When CuYTe2 (C2/m) is calculated with PBEsol, the Voigt–Reuss–Hill shear modulus is 24.73 GPa, the VRH-averaged elastic modulus E is 63.49 GPa, the Poisson's ratio (Hill) is 0.284, the polycrystalline P-wave velocity is 3.567 km s⁻¹ and the S-wave velocity of the polycrystalline material is 1.960 km s⁻¹.
Measurements on GaAs0.5Sb0.5 (alloy, F-43m) find a band gap of 0.81 eV. When Ga2AsSb (Aem2) is calculated with PBE0, the calculated Eg is 1.5 eV.
As measured, Zn2Ge3O8 (P4332) has a volume of 10.65 Å³/atom (diffraction). When Zn2Ge3O8 (C2/m) is calculated with PBEsol, the V/N is 10 Å^3/atom.
When MnFe8Co2Ni (Pmm2) (on the lattice of MnFe8Pt2Ni) is calculated with PBEsol (remark: doubtful), the near-Fermi-level density of states (DOS, window half-width ≈ 0.4 eV) is 1.276 states/eV per atom, the spin polarization near the Fermi level is -26.99 % and the highest spin magnetic moment among all atomic sites is 2.853 μB.
We ran optB88-vdW on Hf2BiKO6 (R3) and found that its calculated Eg is 3.0 eV.
Experimentally, FePd3 (Pm-3m) has a formation enthalpy of -63.99 kJ/mol (high-temperature direct synthesis calorimetry). We ran RPA@PBEsol on L12 FePd3 (Pm-3m) (spins ferromagnetic) (remark: doubtful: it includes the strain energy of another functional's geometry) and found that its E_f is -0.2 eV atom⁻¹.
We ran HSE06 on AlNa2BO4 (I-4) and found that its V/N is 10 Å^3/atom.
We ran r2SCAN+rVV10 on Cu2YMg (P6_3/mmc) and found that its calculated Eg is 0.0 eV.
We ran PET-OMat-S (machine-learned potential) on NaCl-type lanthanum monosulphide and found that its Voigt–Reuss–Hill shear modulus is 30.97 GPa, its VRH-averaged elastic modulus E is 82.02 GPa, its elastic constant C11 is 182.9 GPa, its elastic constant C12 is 25.13 GPa, its elastic constant C44 is 14.59 GPa and its Poisson's ratio (Hill) is 0.324.
We ran vdW-DF-cx on L12 Ni3Pt (Pm-3m) (AFM stacking of FM (111) layers) and found that its near-Fermi-level density of states (DOS, window half-width ≈ 0.4 eV) is 2.045 states/eV per atom and its highest spin magnetic moment among all atomic sites is 0.000 μB.
When PbAs2O6 (P-31m) is calculated with rMS-RPBEl, the directionally averaged hole effective mass (harmonic mean) is 0.596 m0.
We ran PET-OMat-S (machine-learned potential) on RhCo2Ni8 (C2/m) (-0.8% biaxial strain in the (010) plane) and found that its V/N is 11 Å^3/atom.
When Ru4Ir2MoW (Amm2) is calculated with r2SCAN, the near-Fermi-level density of states (DOS, window half-width ≈ 0.2 eV) is 0.618 states/eV per atom, the Voigt–Reuss–Hill shear modulus is 205.7 GPa, the VRH-averaged elastic modulus E is 514.9 GPa, the Poisson's ratio (Hill) is 0.252, the polycrystalline P-wave velocity is 6.281 km s⁻¹ and the S-wave velocity of the polycrystalline material is 3.618 km s⁻¹.
We ran MACE-MPA-0 (machine-learned potential) on Zn2Cd3MgO6 (Cm) and found that its bulk modulus B is 101 GPa.
When Zn2MgCl6 (C2/m) (-1.5% biaxial strain parallel to (001)) is calculated with rVV10, the E_strain is 1.670 meV atom⁻¹ and the mean in-plane stress σ∥ (positive = tensile) is -0.820 GPa.
In the lab, V2MgO4 (tetragonally distorted spinel, I-4m2) shows an ordered moment of 0.47 μB (for V, neutron diffraction). We ran r2SCAN on V2MgO4 (Cmcm) (ferromagnetic order) and found that its near-Fermi-level density of states (DOS, window half-width ≈ 0.4 eV) is 0.552 states/eV per atom, its spin polarization near the Fermi level is 94.98 % and its highest spin magnetic moment among all atomic sites is 1.614 μB.
When WMoO4 (Amm2) is calculated with DD-RSH-CAM, the calculated Eg is 1.5 eV.
We ran rVV10 on ZnRbCsH4 (Cmcm) (remark: doubtful: it includes the strain energy of another functional's geometry) and found that its E_f is -0.2 eV atom⁻¹.
We ran TASK on MnSc2Mg2S6 (C2/m) and found that its highest spin magnetic moment among all atomic sites is 4.535 μB.
Measurements on unstrained YTaO4 (C2/c) find an optical gap of 5.0 eV (single crystal, absorption edge from Tauc plots of polarized transmittance). We ran PBEsol on YTaO4 (P-4m2) (on the lattice of BiTaO4) and found that its calculated smallest direct gap is 2.739 eV.
When SnCd6SiNF (F-43m) is calculated with PBEsol (remark: doubtful), the near-Fermi-level density of states (DOS, window half-width ≈ 0.2 eV) is 0.337 states/eV per atom.
We ran LDA on RbClF6 (R-3m) and found that its E_f is -1.5 eV atom⁻¹.
We ran HSE06+D3(BJ) on Sn3Ta2Te10 (P-3m1) (+2% biaxial strain parallel to (0001)) and found that its calculated Eg is 0.0 eV.
When wurtzite-stannite Cu2ZnGeS4 (Pmn21) is calculated with r2SCAN, the effective mass of electrons is 0.19 m0.